tungsten oxide tetrafluoride in No. 2 was studied in PBE0 (remark: it relaxed far from the starting structure), where its ΔHf equals -2.64 eV atom⁻¹. In the lab, WOF4 (C2/m) shows a formation enthalpy of -1394.4 kJ/mol (298.15 K).
YAH (yttrium orthoaluminate) (at the r²SCAN equilibrium geometry) was studied in B3LYP, where its calculated minimum direct band gap equals 6.18 eV.
Within HSE06, corrected for spin-orbit coupling, PdErSb in No. 216 (remark: 4f levels left out) is found to have a calculated minimum direct band gap of 1.21 eV.
2H-MoSe2 in P63/mmc was studied in vdW-DF2, where its cell parameter a equals 3.448 Å and its c-axis lattice parameter equals 13.673 Å. In experiments on MoSe2 (P63/mmc), a = 3.29, c = 12.92 Å (powder XRD).
Pb2Pd in No. 140 was studied in DFT (PBE), where its cell parameter a equals 7.028 Å and its c-axis lattice parameter equals 5.920 Å. In the lab, it shows a = 6.865, c = 5.844 Å (C16).
Within AM05, nickel(II) carbonate in No. 167 is found to have a volume of 8.8 Å3/atom. When NiCO3 (R-3c) is measured, the volume is 8.98 Å³/atom (diffraction).
MgCu2-type Fe2Y was studied in DFT (r2SCAN), where its net magnetization equals 1.23 μ_B/atom. In experiments on it, the saturation moment per atom is 1 μB (10 K, saturation magnetisation).
NbSe3 in P21/m was studied in rev-vdW-DF2, where its cell parameter a equals 10.069 Å, its unit-cell edge length b equals 3.486 Å, its c-axis lattice parameter equals 15.578 Å and its β angle equals 108.17 deg.
zircon-type ytterbium orthovanadate was studied in rVV10, where its cell parameter a equals 7.122 Å and its c-axis lattice parameter equals 6.318 Å. When it is measured, a = 7.034, c = 6.243 Å (tetragonal).
Within DFT (r2SCAN), HgCl2 in Pnma is found to have a volume of 28.1 Å3/atom. When it is measured, the volume is 27.37 Å³/atom (diffraction).
Within HSEsol, Hf2SnC MAX phase in P63/mmc is found to have a C33 of 269 GPa, a C44 of 110 GPa and a C66 of 101 GPa.
Within PBE0, LiAlPO5H in No. 2 is found to have a ΔHf of -2.47 eV atom⁻¹.
Within hybrid DFT (HSE06), Sr2PbO4-type cadmium orthostannate (at the r²SCAN equilibrium geometry) is found to have a calculated minimum direct band gap of 2.09 eV.
W5B21 in No. 176 was studied in DFT (PBEsol), where its rigidity modulus μ of the isotropic aggregate equals 250 GPa, its isotropic Young's modulus equals 585 GPa and its polycrystalline Poisson's ratio ν equals 0.169.
half-Heusler CoHfSb in No. 216 was studied in DFT (PBEsol), where its C33 equals 300 GPa, its C44 equals 79.3 GPa and its C66 equals 79.3 GPa.
Within SCAN, manganese phosphorus triselenide in No. 148 is found to have a spin moment at the Mn site of 4.39 Bohr magnetons. In the lab, it shows an ordered moment of 4.666 μB (layered rhombohedral, powder, for Mn, 15 K, neutron magnetic PDF).
hexagonal Pd2Ge in P-62m was studied in optB86b-vdW, where its ΔHf equals -0.54 eV atom⁻¹.
Within PBE+D3, ZrSeS in No. 156 is found to have a ΔHf of -1.47 eV atom⁻¹.
Within DFT (r2SCAN), strontium gallate in No. 14 (remark: of the electrons alone, at long wavelengths) is found to have an index of refraction (n) of 1.78 and a Δn of 0.0388.
CsCl-type CdTm was studied in B3LYP, where its bulk modulus K equals 60 GPa.
delafossite silver indium oxide in No. 166 was studied in DFT (PBEsol), where its volume equals 14.6 Å3/atom. Experiment gives it a volume of 14.63 Å³/atom (diffraction).
K3Cu3Th2S7 in Cmcm was studied in RPBE, where its cell parameter a equals 4.126 Å, its unit-cell edge length b equals 14.854 Å and its c-axis lattice parameter equals 24.989 Å.
rocksalt strontia in No. 225 was studied in DFT (PBEsol), where its NAC-corrected ω_max at Γ equals 459 cm-1 and its LO(Γ) frequency equals 459 cm-1. In experiments on it, the zone-centre LO phonon is 487 cm⁻¹ (approximate, from high-frequency cut-off, second-order Raman).
Dy2Ba3P4S16 in No. 60 was studied in PBE+D3, where its ΔHf equals -1.25 eV atom⁻¹.
Within DFT (r2SCAN), spinel Rh2CuS4 is found to have a cell parameter a of 9.806 Å. In experiments on it, a = 9.79 Å (cubic spinel, ceramic, X-ray diffraction).
PtTe in No. 166 was studied in B3LYP, where its ΘD equals 147 K.
Within HSE06+D3, Ga3Co in No. 136 is found to have a ΔHf of -0.18 eV atom⁻¹. Experimentally, it has a formation enthalpy of -118 kJ/mol (give or take 0.023, by high-temperature direct synthesis calorimetry).
langasite-type STGS was studied in HSE06+D3, where its volume equals 12.9 Å3/atom. As measured, Sr3Ga3TaSi2O14 (P321) has a volume of 13.15 Å³/atom (diffraction).
L21 InHfPd2 was studied in r²SCAN0, where its cell parameter a equals 6.523 Å. Measurements on it find a = 6.534 Å (polycrystal, powder X-ray diffraction).
scacchite (manganese dichloride) in No. 166 was studied in DFT (PBE), where its spin moment at the Mn site equals 4.35 Bohr magnetons.
AgTaO3 in R3c (on the r2SCAN structure) was studied in PBEsol-1/2, where its calculated minimum direct band gap equals 4.10 eV.
β-HfB2O5 was studied in HSEsol, where its rigidity modulus μ of the isotropic aggregate equals 154 GPa, its isotropic Young's modulus equals 383 GPa, its polycrystalline Poisson's ratio ν equals 0.245, its C11 equals 435 GPa, its C12 equals 155 GPa and its C13 equals 117 GPa.